DFT results

When Sn2HfSiO8 (#3) is calculated with PBEsol, the formation enthalpy is -2.4 eV atom⁻¹.

We ran PBE+SOC on Mo2NbGe6 (#21) (remark: doubtful: it includes the strain energy of another functional's geometry) and found that its formation enthalpy is -0.2 eV atom⁻¹.

We ran TPSS on Al2TeSe (#160) (remark: doubtful: it includes the strain energy of another functional's geometry) and found that its formation enthalpy is -0.5 eV atom⁻¹.

We ran MACE-MPA-0 (machine-learned potential) on SiGeO4 (#216) and found that its formation enthalpy is -2.3 eV atom⁻¹.

We ran LDA on W2Ti2S3Se5 (#156) (remark: doubtful: it includes the strain energy of another functional's geometry) and found that its formation enthalpy is -0.9 eV atom⁻¹.

When Ag2Ga2SeS3 (#1) (P1 configuration, 50% heteroatomic pairs) is calculated with MACE-MPA-0 (machine-learned potential), the formation enthalpy is -0.4 eV atom⁻¹.

We ran PBEsol on cubic CaSnO3 and found that its formation enthalpy is -2.2 eV atom⁻¹.

When Nb2Zr2CN (#99) is calculated with PBEsol, the formation enthalpy is -0.7 eV atom⁻¹.

When WTaTe4 (P-3m1) is calculated with LDA, the formation enthalpy is -0.1 eV atom⁻¹.

When Co2Ni2PtSi3 (Pm) is calculated with r2SCAN (remark: doubtful: it includes the strain energy of another functional's geometry), the formation enthalpy is -0.2 eV atom⁻¹.

When LaCrTeO6 (#162) is calculated with r2SCAN, the formation enthalpy is -2.1 eV atom⁻¹.

We ran PBE+D3(BJ) on CdIn2SnO6 (#187) and found that its formation enthalpy is -1.4 eV atom⁻¹.

When Gd3Pd4As4 (#47) is calculated with PBE+U, the formation enthalpy is -1.0 eV atom⁻¹.

We ran PBE on Zr2Ge2TeO (#99) and found that its formation enthalpy is -1.0 eV atom⁻¹.

When Lu2Fe3Si5 (#72) is calculated with PET-OMat-S (machine-learned potential), the formation enthalpy is -0.7 eV atom⁻¹.

We ran PBEsol on TiSi3O8 (P-6m2) (P-6m2 order with 30% unlike pairs) and found that its formation enthalpy is -2.9 eV atom⁻¹.

We ran PBE on WGe2SiO8 (#143) (remark: doubtful: it includes the strain energy of another functional's geometry) and found that its formation enthalpy is -1.9 eV atom⁻¹.

We ran PBE on Mg4ScNbO8 (#82) and found that its formation enthalpy is -2.8 eV atom⁻¹.

When CuSe (#225) is calculated with LDA (remark: doubtful: it includes the strain energy of another functional's geometry), the formation enthalpy is -0.1 eV atom⁻¹. Experimentally, CuSe (hexagonal, P63/mmc) has a formation enthalpy of -40 kJ/mol.

We ran LAK on CoPdF4 (#65) (remark: doubtful: it includes the strain energy of another functional's geometry) and found that its formation enthalpy is -1.9 eV atom⁻¹.

When Cs2WBr3I3 (#160) is calculated with PBE (remark: doubtful: it includes the strain energy of another functional's geometry), the formation enthalpy is -1.0 eV atom⁻¹.

We ran PET-OMat-S (machine-learned potential) on NbW2MoS8 (#156) (remark: doubtful: it includes the strain energy of another functional's geometry) and found that its formation enthalpy is -0.9 eV atom⁻¹.

When β-Si3N4 (initial structure: P63) is calculated with r2SCAN (remark: doubtful: it includes the strain energy of another functional's geometry), the formation enthalpy is -1.3 eV atom⁻¹. In the lab, it shows a formation enthalpy of -828 kJ/mol (powder, 298.15 K, fluorine combustion calorimetry).

When In4TeSeS2 (#156) is calculated with PBE+D3, the formation enthalpy is -0.5 eV atom⁻¹.